DFT results

| Crystal | Symmetry | observed | Method | Result |
|---|---|---|---|---|
| La3B2N4 | Immm | - | r²SCAN | highest mode slope 4.5 cm-1/GPa; highest mode Gruneisen parameter 0.60; least Gruneisen parameter of modes from 50 cm-1 0.29; bulk modulus 142 GPa |
| orthorhombic SrSnO3 | Pnma | - | r²SCAN | highest mode slope 7.3 cm-1/GPa; highest mode Gruneisen parameter 1.59; least Gruneisen parameter of modes from 50 cm-1 0.4; bulk modulus 162 GPa |
| Ag2HgGeSe3S | Cm | - | r2SCAN+rVV10 | highest mode slope 10.4 cm-1/GPa; highest mode Gruneisen parameter 1.23; least Gruneisen parameter of modes from 50 cm-1 -0.6; bulk modulus 43 GPa |
| dolomite-type BaTi(BO3)2 | R-3 | - | r²SCAN | highest mode slope 7.2 cm-1/GPa; highest mode Gruneisen parameter 0.50; least Gruneisen parameter of modes from 50 cm-1 -2.8; bulk modulus 86 GPa |
| YRh4B4 | P42/nmc | - | r²SCAN | highest mode slope 6.1 cm-1/GPa; highest mode Gruneisen parameter 1.99; least Gruneisen parameter of modes from 50 cm-1 -0.9; bulk modulus 243 GPa |
| ordered Mg0.75Cd0.25Te | P-4m2 | - | r2SCAN+rVV10 | highest mode slope 7.5 cm-1/GPa; highest mode Gruneisen parameter 1.04; least Gruneisen parameter of modes from 50 cm-1 -2.2; bulk modulus 40 GPa |
| Sc5Ge3 | P63/mcm | - | r²SCAN | highest mode slope 5.0 cm-1/GPa; highest mode Gruneisen parameter 1.44; least Gruneisen parameter of modes from 50 cm-1 0.2; bulk modulus 89 GPa |
| SrAu2Si2 | I4/mmm | - | r²SCAN | highest mode slope 10.8 cm-1/GPa; highest mode Gruneisen parameter 2.69; least Gruneisen parameter of modes from 50 cm-1 1.58; bulk modulus 95 GPa |
| ordered Cd0.5Zn0.5Se | P3m1 | - | r2SCAN+rVV10 | highest mode slope 5.9 cm-1/GPa; highest mode Gruneisen parameter 1.62; least Gruneisen parameter of modes from 50 cm-1 1.0; bulk modulus 58 GPa |
| half-Heusler TiRhSb | F-43m | - | r²SCAN | highest mode slope 3.2 cm-1/GPa; highest mode Gruneisen parameter 2.18; least Gruneisen parameter of modes from 50 cm-1 1.82; bulk modulus 155 GPa |
| β-TeO2 | - | bulk modulus = 51.3 GPa (orthorhombic) | r2SCAN+rVV10 | highest mode slope 4.6 cm-1/GPa; highest mode Gruneisen parameter 0.18; least Gruneisen parameter of modes from 50 cm-1 -0.9; bulk modulus 29 GPa |
| brannerite-type ZnV2O6 | - | bulk modulus = 129 GPa (monoclinic ambient phase, 300 K, high-pressure synchrotron powder XRD) | r²SCAN | highest mode slope -12.0 cm-1/GPa; highest mode Gruneisen parameter -0.39; bulk modulus 31 GPa |
| high-temperature BaGeO3 | - | - | r²SCAN | highest mode slope 0.7 cm-1/GPa; highest mode Gruneisen parameter 0.04; least Gruneisen parameter of modes from 50 cm-1 0.04; bulk modulus 55 GPa |
| NbMnP | Pnma | - | r²SCAN | highest mode slope 3.3 cm-1/GPa; highest mode Gruneisen parameter 1.49; least Gruneisen parameter of modes from 50 cm-1 1.28; bulk modulus 181 GPa |
| β′-AgZn | Pm-3m | - | r²SCAN | highest mode slope 3.8 cm-1/GPa; highest mode Gruneisen parameter 2.60; least Gruneisen parameter of modes from 50 cm-1 2.6; bulk modulus 108 GPa |
| Mn | I-43m | bulk modulus = 120 GPa (α) | r²SCAN | highest mode slope 4.3 cm-1/GPa; highest mode Gruneisen parameter 0.93; least Gruneisen parameter of modes from 50 cm-1 0.75; bulk modulus 65 GPa |
| ReBe22 | Fd-3m | bulk modulus = 155 GPa (cubic ZrZn22 type, powder, 300 K, high-pressure synchrotron x-ray diffraction) | r²SCAN | highest mode slope 7.3 cm-1/GPa; highest mode Gruneisen parameter 1.11; least Gruneisen parameter of modes from 50 cm-1 0.05; bulk modulus 140 GPa |
| LaSb3O9 | Cmcm | - | r²SCAN | highest mode slope 6.0 cm-1/GPa; highest mode Gruneisen parameter 1.03; least Gruneisen parameter of modes from 50 cm-1 -5.4; bulk modulus 150 GPa |
| YPd2Ge2 | I4/mmm | - | r²SCAN | highest mode slope 4.7 cm-1/GPa; highest mode Gruneisen parameter 2.18; least Gruneisen parameter of modes from 50 cm-1 1.83; bulk modulus 122 GPa |
| Ag2Al2SeS3 | C2 | - | r²SCAN | highest mode slope 9.1 cm-1/GPa; highest mode Gruneisen parameter 1.38; least Gruneisen parameter of modes from 50 cm-1 0.48; bulk modulus 67 GPa |
| GaAlS3 | Cc | - | r²SCAN | highest mode slope 5.2 cm-1/GPa; highest mode Gruneisen parameter 0.36; least Gruneisen parameter of modes from 50 cm-1 0.1; bulk modulus 35 GPa |
| Ba4Bi2O | I4mm | - | r2SCAN+rVV10 | highest mode slope -8.1 cm-1/GPa; highest mode Gruneisen parameter -1.26; least Gruneisen parameter of modes from 50 cm-1 -1.26; bulk modulus 34 GPa |
| HoFe2B2 | I4/mmm | - | r²SCAN | highest mode slope 4.7 cm-1/GPa; highest mode Gruneisen parameter 1.09; least Gruneisen parameter of modes from 50 cm-1 0.14; bulk modulus 129 GPa |
| Sr3Ga3SbSi2O14 | P321 | - | r²SCAN | highest mode slope 4.2 cm-1/GPa; highest mode Gruneisen parameter 0.47; least Gruneisen parameter of modes from 50 cm-1 -1.1; bulk modulus 110 GPa |